Computed values

Task: estimate the r2SCAN+rVV10 result for Ag5 O4 P1 (space group P-1, No. 2).
Answer: formation enthalpy -0.99 eV atom⁻¹

Task: estimate the r2SCAN+rVV10 result for a C5H4(010) slab (space group Cm, No. 8).
Answer: surface energy σ 0.12 J/m2

Q: What does r²SCAN give for aluminum titanium tantalum nitride (AlTiTaN4) (space group Pmc21, No. 26)?
A: The formation enthalpy is -1.32 eV atom⁻¹.

Task: estimate the r²SCAN result for the (013) surface of NbFeGe (space group Pnma).
Answer: workfunction 4.37 eV

Q: What does r²SCAN give for hafnium tantalum arsenide (Hf5TaAs3) (space group Pnnm, No. 58)?
A: The total magnetic moment per atom is 0.00 Bohr magnetons per atom.

Task: estimate the r²SCAN result for intermetallic VMnCoGa (space group F-43m, No. 216).
Answer: incompressibility 89 GPa

Q: What does r2SCAN+rVV10 give for Cu2 F1 N1 O4 (space group Fdd2, No. 43)?
A: The largest site-resolved magnetic moment is 0.64 Bohr magnetons, the μ0M is 0.00 T and the min(E_non-FM) − EFM is -4 meV per magnetic atom.

Q: What does r²SCAN give for calcium titanium oxide (CaTi2O4) (space group I4122, No. 98)?
A: The volume is 11.7 Å3/atom.
Experimentally, CaTi2O4 (Cmcm) has a volume of 10.87 Å³/atom (diffraction).

Task: estimate the r²SCAN result for yttrium scandium aluminum oxide (YScAl2O6) (space group I41/a, No. 88).
Answer: formation enthalpy -3.60 eV atom⁻¹

Task: estimate the r2SCAN+rVV10 result for BaSc2(SeO3)4 (space group P-1).
Answer: total magnetic moment per atom 0.00 Bohr magnetons per atom

Task: estimate the r2SCAN+rVV10 result for chromium iridium selenide (Cr2IrSe5) (space group P2/c, No. 13).
Answer: total magnetic moment per atom 0.76 Bohr magnetons per atom

Q: What does r²SCAN give for Ru3O8 (space group R3) (remark: the magnetic order is undecided)?
A: The largest site-resolved magnetic moment is 0.65 Bohr magnetons, the μ0M is 0.00 T, the magnitude of the spin polarization at the Fermi level is 0.00 % and the min(E_non-FM) − EFM is -37 meV per magnetic atom.